## B33 ZrNi
r2SCAN+rVV10 results
theoretical energy band gap: 0.0 eV
experimental value: band gap = 0 eV (CrB type, a metal, no gap)

## ScReC2 (scandium rhenium carbide) (P6_3/mmc, #194)
r²SCAN results
density: 9.90 g/cm3
E_compound − E_competing phases: 1 meV atom⁻¹
cohesive energy per atom: 7.15 eV/atom
density of states at the Fermi level: 0.05 per eV per atom

## Na3CoO4 (sodium cobalt oxide) (I-42m, #121)
r²SCAN results
theoretical energy band gap: 1.2 eV

## NaCoAs (sodium cobalt arsenide) (P4/nmm, #129)
GGA-PBE results
maximum magnetic moment on an individual atom: 0.51 Bohr magnetons
magnetization: 0.12 T
magnitude of the spin polarization at the Fermi level: 51 %
energy of the lowest non-ferromagnetic order relative to the ferromagnetic state: 5 meV per magnetic atom

## VBO4 (I-4, #82)
r²SCAN results
volume per atom: 14 Å^3/atom

## FLiBe (Li2BeF4) (Pbam, #55)
r²SCAN results
volume per atom: 8 Å^3/atom
experimental value: Li2BeF4 (R-3): volume = 10.82 Å³/atom (diffraction)

## matlockite-type strontium fluorochloride (P4/nmm, #129)
HSE06+D3 results
theoretical energy band gap: 7.3 eV

## Na5Cu2Ni3O10 (sodium copper nickel oxide) (C2/m, #12)
r2SCAN+U results
volume per atom: 10 Å^3/atom

## B6S (R-3m, #166)
HSE06 results
theoretical smallest direct band-gap energy Eg,dir: 2.97 eV

## SmRhBi (P-62m)
r²SCAN results
ΔHf: -0.8 eV/atom

## rock-salt lanthanum bismuthide, no spin
r²SCAN results
volume per atom: 37 Å^3/atom

## MgFe2F6 (magnesium iron fluoride) (P1, #1)
r2SCAN+U results
volume per atom: 12 Å^3/atom

## Co3Be2P (cobalt beryllium phosphide) (P-3m1, #164)
r²SCAN results
theoretical energy band gap: 0.0 eV

## BaAl2Te4 (barium aluminum telluride) (P4/nbm, #125)
GGA-PBE results
density: 4.58 g/cm3
E_compound − E_competing phases: -64 meV atom⁻¹
cohesive energy per atom: 3.54 eV/atom

## Na-Tl-Bi compound NaTl2Bi (P4/mmm, #123)
GGA-PBEsol results
ω_log: 4.5 meV
λL (clean limit): 43 nm
intrinsic coherence length ξ0: 115 nm
relative spread of the superconducting gap Δk across the Fermi surface: 40 %
electron–phonon coupling constant times mean square phonon energy: 39 meV²

## Ba2CeBiO6 (C2/m)
r2SCAN+U results
net magnetization: 0.0 μ_B/atom